Computed values

cubic Fe$_{15}$Si (iron silicide) (Pm$\bar{3}$m, #221) by r2SCAN -> lattice constant a 5.708 Å
tetragonal BaTiO$_3$ by HSE06 -> lattice constant a 3.955 Å, lattice constant c 4.109 Å; vs experiment: a = 3.994, c = 4.033 Å (tetragonal perovskite, XRD)
LaHg2Zn (Fm-3m), Sn substituting for Zn, 1 in 8 by r2SCAN -> lattice constant a 7.304 Å, mean distance from the doped site to its 8 nearest neighbours 3.248 Å, change in volume per atom 1.186 %
monoclinic In$_5$Ga$_2$P$_4$As$_3$ (Cm, #8), Sn-on-In substitution (Sn$_\text{In}$) (site 5 of 5), 1 in 10 by r2SCAN -> lattice constant a 18.10 Å, lattice constant b 4.158 Å, lattice constant c 10.21 Å, mean distance from the doped site to its 4 nearest neighbours 2.626 Å, change in volume per atom 1.128 %
tetragonal Ba$_4$P$_2$S (I4$_1$/amd, #141), Sb-on-P substitution (Sb$_\text{P}$), 1 in 8 by r2SCAN -> lattice constant a 9.517 Å, lattice constant c 13.39 Å, mean distance from the doped site to its 6 nearest neighbours 3.388 Å, change in volume per atom 1.980 %
tetragonal Y$_2$SiSe (P4/mmm, #123) by PBEsol -> lattice constant a 4.052 Å, lattice constant c 5.717 Å
cubic Mg$_2$SiO$_4$ (Fd$\bar{3}$m, #227), As-on-Si substitution (As$_\text{Si}$), 1 in 8 by r2SCAN -> lattice constant a 8.108 Å, mean distance from the doped site to its 4 nearest neighbours 1.858 Å, change in volume per atom 1.753 %
orthorhombic NbPtSi (niobium platinum silicide) (Pnma, #62) by r2SCAN -> lattice constant a 6.465 Å, lattice constant b 3.818 Å, lattice constant c 7.385 Å; vs experiment: a = 6.411, b = 3.817, c = 7.356 Å (diffraction, on the paper's own axes)
trigonal Mo$_3$VS$_5$Se$_3$ (P3m1, #156) by r2SCAN+D3(BJ) -> lattice constant a 3.220 Å, lattice constant c 25.02 Å
hexagonal ordered W$_{0.25}$Mo$_{0.75}$Se$_2$ (P$\bar{6}$m2, #187), Sb-on-W substitution (Sb$_\text{W}$), 1 in 4 by r2SCAN+D3(BJ) -> lattice constant a 3.346 Å, lattice constant c 25.87 Å, mean distance from the doped site to its 6 nearest neighbours 2.655 Å, change in volume per atom 2.075 %
Sc3Rh4Cu (R-3m) by r2SCAN -> lattice constant a 4.436 Å, lattice constant c 21.73 Å
trigonal Cd$_2$Zn$_4$S$_3$Te$_3$ (P3m1, #156), Ag-on-Cd substitution (Ag$_\text{Cd}$) (next to 3 S and 1 Te), 1 in 8 by r2SCAN -> lattice constant a 4.150 Å, lattice constant c 20.73 Å, mean distance from the doped site to its 4 nearest neighbours 2.582 Å, change in volume per atom -0.586 %
rhombohedral Bi$_3$Se$_4$ (bismuth selenide) (R$\bar{3}$m, #166), P-on-Se substitution (P$_\text{Se}$) (6-fold site), 1 in 16 by r2SCAN+D3(BJ) -> lattice constant a 4.265 Å, lattice constant c 38.43 Å, mean distance from the doped site to its 6 nearest neighbours 2.963 Å, change in volume per atom -1.127 %
cubic MnCo$_2$Sn intermetallic (Fm$\bar{3}$m, #225), Ga-on-Co substitution (Ga$_\text{Co}$), 25% Ga by PBEsol -> lattice constant a 6.041 Å, mean distance from the doped site to its 8 nearest neighbours 2.657 Å, change in volume per atom 7.273 %
cubic Cu$_6$SnWSe$_8$ (copper tin tungsten selenide) (F$\bar{4}$3m, #216) by r2SCAN -> lattice constant a 11.29 Å
cubic MnHfF$_6$ (manganese hafnium fluoride) (Fm$\bar{3}$m, #225), Ta-on-Hf substitution (Ta$_\text{Hf}$), 1 in 4 by r2SCAN -> lattice constant a 8.198 Å, mean distance from the doped site to its 6 nearest neighbours 1.986 Å, change in volume per atom -0.422 %